Computed values

With LDA, we obtain for CuGePS (space group R3m) a near-Fermi-level density of states (DOS, window half-width ≈ 0.4 eV) of 0.132 states/eV per atom.
With r2SCAN, we obtain for a neutral Ba vacancy (site 3 of 3) in Ba5LaO6 (space group C2/m) (36-atom cell) a near-Fermi-level density of states (DOS, window half-width ≈ 0.4 eV) of 0.116 states/eV per atom.
Calculations on a neutral Pt monovacancy (VPt) (next to 3 Ag and 9 Pt) in Pt3Ag intermetallic (space group P-6m2) (36-atom simulation cell) with HSE12s yield a near-Fermi-level density of states (DOS, window half-width ≈ 0.4 eV) of 0.684 states/eV per atom.
Calculations on BaPd2Sb2 (space group P4/nmm) with PET-OMat-S (machine-learned potential) yield a volume per atom of 25.0 Å³ per atom.
Calculations on a neutral Pt antisite on the Ti site (PtTi) (site 1 of 4) in Ti4Pt4GeSi3 (space group R3m) (36-atom simulation cell) with BEEF-vdW yield a theoretical widest DOS gap near the Fermi level EF of 0.279 eV and a theoretical energy gap between occupied and unoccupied states of 0.210 eV.
Calculations on niobium tungsten molybdenum telluride (NbWMo2Te8) (space group P-6m2) with HISS yield a near-Fermi-level density of states (DOS, window half-width ≈ 0.4 eV) of 0.222 states/eV per atom.
With BEEF-vdW, we obtain for In substituting for Al (site 2 of 3) in La2Au3AgAl4 (space group C222) (1 in 12) (remark: doubtful: it includes the strain energy of another functional's geometry) an energy of substitution of 0.54 eV.
With mBEEF, we obtain for the (101) face of calcium iron carbide (CaFeC) (space group P4/nmm) (12.6-Å-thick slab) a work function φ of 3.83 eV.
With MS0, we obtain for Ta2WCo12 intermetallic (space group I4/m) (remark: doubtful: it includes the strain energy of another functional's geometry) an excess enthalpy over a mechanical mixture of I4/m TaCo4 and I4/m WCo4 of 3.015 meV atom⁻¹.
Experiment gives GaTe (P63/mmc) a smallest direct gap of 1.45 eV (film, optical transmission). With EV93, we obtain for Si substituting for Te in hexagonal GaTe (space group P63/mmc) (6.25% Si) a theoretical widest DOS gap near the Fermi level EF of 0.616 eV and a theoretical energy gap between occupied and unoccupied states of 0.616 eV.
With r2SCAN+rVV10, we obtain for a neutral O monovacancy (VO) (next to 1 Cu and 1 Ru) in barium ruthenium copper oxide (Ba3RuCu2O9) (space group P-3m1) (30-atom simulation cell) (remark: doubtful: the cells may be in different spin or electronic states, so their differences needn't come from the stated change) a near-EF spin polarization of 59.03 % and a total spin moment ms of the cell of 5.043 Bohr magnetons.
With r2SCAN, we obtain for a substitutional Sb impurity at the P site (SbP) in a sheet of YPSe4 (site fraction 1/6) a valence band maximum below the vacuum level of 6.31 eV.
Calculations on the (010) face of zinc bismuth oxide (ZnBi2O4) (space group C2/m) (6.8-Å-thick slab) with r2SCAN+rVV10 yield an E_vac − E_CBM of 3.04 eV.
With r2SCAN+D3(BJ), we obtain for Y2Ta2C3 (space group C2/m) a near-Fermi-level density of states (DOS, window half-width ≈ 0.2 eV) of 0.408 states/eV per atom.
With HSE06, we obtain for RhAg3Zn4 intermetallic (space group P4/mmm) (remark: doubtful: it includes the strain energy of another functional's geometry) an enthalpy of formation of -0.21 eV per atom.
With LDA, we obtain for a neutral Se monovacancy (VSe) (next to 4 Zn) in CdZn3S2Se2 (space group Pm) (vs. pure elements, 32 atoms/cell) (remark: doubtful: it includes the strain energy of another functional's geometry) a defect formation enthalpy ΔHf of 4.09 eV.